KCu3P3O8F6 (C2/c): theory against experiment

Volume: calculated: r²SCAN+U 13.01 Å³/atom; r²SCAN+U+rVV10 12.62 Å³/atom; r²SCAN 13.08 Å³/atom | expt.: 12.78 Å³/atom (120 K, diffraction)